Formula & Symmetry & System & Theory & Remark & Result & experiment \\
\hline
Hf2N & P-3m1 & (10-10) surface, 13.9 Å film & v2-sregTM & - & electronic DOS in a window of about ±0.2 eV centered on the Fermi energy 0.904 states/eV per atom & - \\
Ca$_{2}$CuFeO$_{3}$S & P4/nmm & (100) surface plane, d$_{slab}$ = 7.5 Å & PBEsol & - & electronic DOS in a window of about ±0.2 eV centered on the Fermi energy 0.275 states/eV per atom; spin polarization near the Fermi level -49.94 %; maximum spin magnetic moment on a single atom 3.493 μB & - \\
AlB2-type MgB$_{2}$ & P6/mmm & - & HSE06 & - & electronic DOS in a window of about ±0.2 eV centered on the Fermi energy 0.197 states/eV per atom; average Fermi velocity 9.298 10⁵ m/s & - \\
SrCoSi & P4/nmm & (100) surface plane, d$_{slab}$ = 7.7 Å & r2SCAN & - & electronic DOS in a window of about ±0.2 eV centered on the Fermi energy 0.849 states/eV per atom & - \\
V$_{5}$Cr$_{4}$Ni & P4/mmm & (110) surface plane, d$_{slab}$ = 8.2 Å & PBEsol & - & electronic DOS in a window of about ±0.2 eV centered on the Fermi energy 1.109 states/eV per atom & - \\
VPd2 & - & (100) film, about 12 Å thick & vdW-DF2 & - & electronic DOS in a window of about ±0.2 eV centered on the Fermi energy 0.979 states/eV per atom & - \\
ScNiSn & - & (100) film, about 10 Å thick & r2SCAN & - & electronic DOS in a window of about ±0.2 eV centered on the Fermi energy 0.475 states/eV per atom & - \\
TaRh & - & slab cut parallel to the (001) plane, ~11 Å slab cut parallel to {0001} of the hexagonal parent structure, with Ir occupying the outermost Rh sites & HSE06 & doubtful: the cells may differ in a second way, such as a distortion that only some of them made, so their differences needn't come from the stated change & electronic DOS in a window of about ±0.2 eV centered on the Fermi energy 0.486 states/eV per atom & - \\
Ti$_{2}$NbIn & Fm$\bar{3}$m & (110) surface plane, d$_{slab}$ = 9.2 Å & r2SCAN & - & electronic DOS in a window of about ±0.2 eV centered on the Fermi energy 1.090 states/eV per atom & - \\
Mn2IrSi & F-43m & (110) surface, 4.1 Å film & r2SCAN & - & electronic DOS in a window of about ±0.2 eV centered on the Fermi energy 0.593 states/eV per atom; spin polarization near the Fermi level -40.34 %; maximum spin magnetic moment on a single atom 4.216 μB & - \\
Nb$_{4}$WGe$_{3}$ & I4/mcm & (101) surface plane, d$_{slab}$ = 11.4 Å & LDA & - & electronic DOS in a window of about ±0.2 eV centered on the Fermi energy 0.534 states/eV per atom & - \\
RuZn$_{3}$ & - & slab cut parallel to the (100) plane, approximately 7 Å thick, with Li on the outermost Zn sites & r2SCAN & - & electronic DOS in a window of about ±0.2 eV centered on the Fermi energy 0.396 states/eV per atom; spin polarization near the Fermi level 10.42 %; maximum spin magnetic moment on a single atom 0.980 μB & - \\
post-perovskite CaIrO$_{3}$ & - & (110) surface plane, d$_{slab}$ = 12.1 Å & PBEsol & - & electronic DOS in a window of about ±0.2 eV centered on the Fermi energy 0.542 states/eV per atom & - \\
BaMgAu & P4/nmm & (101) surface plane, d$_{slab}$ = 4.0 Å & r2SCAN & doubtful & electronic DOS in a window of about ±0.2 eV centered on the Fermi energy 0.547 states/eV per atom & - \\
Nb$_{2}$Cu$_{3}$Al & P6$_{3}$/mmc & (10$\bar{1}$0) surface plane, d$_{slab}$ = 8.5 Å & HSE06 & - & electronic DOS in a window of about ±0.2 eV centered on the Fermi energy 0.452 states/eV per atom; spin polarization near the Fermi level 3.32 %; maximum spin magnetic moment on a single atom 0.501 μB & - \\
Zr$_{10}$Ga$_{6}$N & P$\bar{3}$1m & (11$\bar{2}$0) surface plane, d$_{slab}$ = 8.1 Å & PBEsol & - & electronic DOS in a window of about ±0.2 eV centered on the Fermi energy 1.013 states/eV per atom & - \\
Ag4In5 & C2/m & - & HSE06 & - & electronic DOS in a window of about ±0.2 eV centered on the Fermi energy 0.269 states/eV per atom & - \\
Sc$_{2}$InN & Cmcm & - & r2SCAN & - & electronic DOS in a window of about ±0.2 eV centered on the Fermi energy 0.656 states/eV per atom & - \\
Mg$_{3}$RhPt$_{2}$ & P$\bar{3}$m1 & (10$\bar{1}$0) surface plane, d$_{slab}$ = 11.4 Å & HSE06 & - & electronic DOS in a window of about ±0.2 eV centered on the Fermi energy 0.260 states/eV per atom & - \\
VNi$_{2}$Al & Fm$\bar{3}$m & (110) surface plane, d$_{slab}$ = 6.1 Å & HSE06 & - & electronic DOS in a window of about ±0.2 eV centered on the Fermi energy 0.598 states/eV per atom & - \\
CoAl6Ge2 & P-62m & (10-10) surface, 11.5 Å film & HISS & - & electronic DOS in a window of about ±0.2 eV centered on the Fermi energy 0.237 states/eV per atom & - \\
PuSb & Fm$\bar{3}$m & - & PBEsol & - & electronic DOS in a window of about ±0.2 eV centered on the Fermi energy 4.207 states/eV per atom; average Fermi velocity 0.672 10⁵ m/s; spin polarization near the Fermi level 97.26 %; maximum spin magnetic moment on a single atom 4.842 μB & ordered moment = 0.75 μB (single crystal, for Pu, neutron diffraction) \\
Zr$_{2}$TaSe$_{5}$Te & Cm & atomically thin sheet, 1-layer slab & rVV10 & - & electronic DOS in a window of about ±0.2 eV centered on the Fermi energy 0.430 states/eV per atom & - \\
Ta$_{3}$V$_{2}$C$_{5}$ & - & slab cut parallel to the (100) plane, around 9 Å thick, {211} surface in the parent cubic setting, substitutional W on the outermost Ta sites & r2SCAN & - & electronic DOS in a window of about ±0.2 eV centered on the Fermi energy 0.395 states/eV per atom & - \\
Sc$_{4}$In$_{2}$O & I4/mmm & (001) surface plane, d$_{slab}$ = 7.5 Å & WC & - & electronic DOS in a window of about ±0.2 eV centered on the Fermi energy 0.598 states/eV per atom & - \\
Rh5In6 & Immm & (001) surface, 13.6 Å film & PBEsol & - & electronic DOS in a window of about ±0.2 eV centered on the Fermi energy 0.444 states/eV per atom & - \\
Fe$_{2}$CoNi$_{3}$ & Cmmm & (010) surface plane, d$_{slab}$ = 10.4 Å & WC & - & electronic DOS in a window of about ±0.2 eV centered on the Fermi energy 0.787 states/eV per atom; maximum spin magnetic moment on a single atom 3.083 μB & - \\
ordered CdSe$_{0.5}$Te$_{0.5}$ & P4/nmm & (100) surface plane, d$_{slab}$ = 6.2 Å & PBEsol & - & electronic DOS in a window of about ±0.2 eV centered on the Fermi energy 0.367 states/eV per atom & - \\
Pt$_{2}$Al$_{3}$ & P$\bar{3}$m1 & (11$\bar{2}$0) surface plane, d$_{slab}$ = 8.4 Å & rMS-RPBEl & - & electronic DOS in a window of about ±0.2 eV centered on the Fermi energy 0.269 states/eV per atom & - \\
L10 VRh & - & (101) surface plane, d$_{slab}$ = 10.8 Å & r2SCAN+rVV10 & doubtful: the cells may differ in a second way, such as a distortion that only some of them made, so their differences needn't come from the stated change & electronic DOS in a window of about ±0.2 eV centered on the Fermi energy 0.830 states/eV per atom & - \\
LaPt$_{2}$ZnSi & P4/nmm & (100) surface plane, d$_{slab}$ = 4.2 Å & vdW-DF2 & - & electronic DOS in a window of about ±0.2 eV centered on the Fermi energy 0.583 states/eV per atom & - \\
Zr2V3Ru & P63/mmc & (10-10) surface, 4.5 Å film & r2SCAN & - & electronic DOS in a window of about ±0.2 eV centered on the Fermi energy 1.287 states/eV per atom & - \\